Formula; Symmetry; Theory; Result; measured
triclinic V4O7F5; P1; r2SCAN+U; V/N 12.5 Å³/atom; -
monoclinic ScLaGe2O7; P21/c; DFT-HSE06; "calculated smallest valence-to-conduction band separation at the same k-point 5.47 eV; calculated Eg (with SOC) 5.47 eV"; -
orthorhombic SnHgAg2Se4; Pmn21; HSE06+D3; "calculated smallest valence-to-conduction band separation at the same k-point 0.51 eV; theoretical density 6.56 g/cm3; formation energy with respect to competing phases 13 meV atom⁻¹"; density 6.523 g/cm³ (orthorhombic, calculated from X-ray cell)
orthorhombic Cd2Na3Cl7; Cmc21; strained cells' stresses (r2SCAN); longitudinal modulus used as AMSET input 43 GPa; -
PbCu2SiS4; P3221; DFT-HSE06; calculated smallest valence-to-conduction band separation at the same k-point 2.55 eV; -
wolframite NbInO4; -; r2SCAN+rVV10; "shear modulus G 69 GPa; Young modulus 184 GPa"; -
Mg2CdTeSe2; Cmc21; r2SCAN+rVV10; "theoretical density 4.28 g/cm3; formation energy with respect to competing phases 57 meV atom⁻¹; atomisation energy per atom 3.24 eV/atom"; -
monoclinic Tl5Pd2Na5; C2/m; r2SCAN, with independent particles; "film extinction coefficient at 365 nm 2.34; film refractive index at 365 nm 1.07"; -
rhombohedral Bi6PbO12; R-3; r2SCAN+rVV10; calculated energy band gap 0.00 eV; -
rhombohedral K2Sn2O3; R-3m; r2SCAN+rVV10; magnetization M 0.00 μB/atom; -
orthorhombic Al10Os2Lu; Cmcm; DFT-r2SCAN; "RMS Fermi velocity vF,rms 3.21 10⁵ m/s; a-axis plasma energy ħω_p 1.86 eV; plasma frequency along the b axis 2.30 eV; Drude plasma frequency for E ∥ c 2.14 eV"; -
orthorhombic Zn2BaAs2; -; DFT-HSE06; calculated energy band gap 0.82 eV; Zn2BaAs2 (tetragonal ThCr2Si2-type (beta), I4/mmm): band gap 0.23 eV (ceramic, four-probe dc conductivity)